Simulation summary

formula	symmetry	functional	remark	E_f [eV per atom]	measured
Co1 Ti1	Pm-3m	r²SCAN+rVV10 on rescaled r²SCAN geometries	run without spin, though r2SCAN and PBEsol would make the crystal ferromagnetic	-0.28	formation enthalpy = -82.6 kJ/mol (298 K, direct synthesis calorimetry)
Al3 Ru2	I4/mmm	RPBE on r²SCAN geometries	-	-0.67	-